Simulation summary

Ba3SrH6Br2 (space group Cm) by r2SCAN -> static dielectric constant κ 11.1
ScAl2N3 (space group I-4m2) by GAM -> static dielectric constant κ 11.0
InGaAl2N4 (space group R3m) by PBEsol (remark: doubtful) -> static dielectric constant κ 10.4
AlGa2AsO7 (space group Cm) by r2SCAN -> static dielectric constant κ 9.0
Li2CdSnBr6 (space group R3) by r2SCAN -> static dielectric constant κ 17.3
PbMgCd2Zn2Se6 (space group Cm) by PBEsol -> static dielectric constant κ 12.8
K2Al2SeS3 (space group P1) by PBEsol -> static dielectric constant κ 7.8
HfSiO4 (space group I41/amd), +2% biaxial strain in the (001) plane by r2SCAN -> static dielectric constant κ 12.0; vs observed: unstrained HfSiO4 (I41/amd): static permittivity = 9.71 (powder, LCR meter at 1 MHz)
La2GeMoO8 (space group I-4), biaxial ε_∥ = +1.6%, (001) plane by r2SCAN -> static dielectric constant κ 16.6
AlLuO3 (space group P-6m2) by r2SCAN -> static dielectric constant κ 10.2; vs observed: AlLuO3 (hexagonal): static permittivity = 10 (film, accumulation capacitance)
B6As5N (space group P31m) by PBEsol -> static dielectric constant κ 10.3
Ca2Nb2O7 (space group C2/m) by r2SCAN -> static dielectric constant κ 11.0; vs observed: Ca2Nb2O7 (monoclinic, P21): static permittivity = 45 (constant strain, 33 component)
SrO2 (space group Cmcm), uniaxial strain ∥ [100]: -3% by PBEsol -> static dielectric constant κ 7.0
YSc3In2N6 (space group P2/m) by PBEsol (remark: doubtful) -> static dielectric constant κ 51.1
ZnGeO3 (space group R-3), lattice fixed to that of ZnHfO3 by r2SCAN -> static dielectric constant κ 54.0
K2HfTeO6 (space group Fm-3m), uniaxial strain ∥ [001]: +1.2% by PBEsol -> static dielectric constant κ 18.4
Zn2Si2PAs3 (space group C2) by r2SCAN+D4 -> static dielectric constant κ 12.1
Mg2SO (space group Cmmm) by r2SCAN+D3(BJ) -> static dielectric constant κ 6.4
ScIn2AlN4 (space group Amm2) by PBEsol -> static dielectric constant κ 11.8
ordered Cs1.5Rb0.5Se (space group P-4m2), under 0.5 GPa pressure by r2SCAN+D3(BJ)-ATM -> static dielectric constant κ 5.9
CdBi2HfO6 (space group R3) by r2SCAN+D3(BJ)-ATM -> static dielectric constant κ 35.4
AlVO4 (space group Cmcm) by r2SCAN -> static dielectric constant κ 9.1
Sr2ZnCdO2Se2 (space group Cm) by r2SCAN -> static dielectric constant κ 10.5
HfZrGe2O8 (space group I-4m2) by PBEsol -> static dielectric constant κ 14.3